DFT results

According to r2SCAN+rVV10, Mg5CBi2 (space group Cmc2_1) (remark: without spin-orbit coupling) has a calculated band gap E_g of 0.24 eV. According to hybrid DFT (HSE06), 1T-titanium ditelluride has a calculated band gap E_g of 0.00 eV. When it is measured, the band gap is 0 eV (metallic, no gap).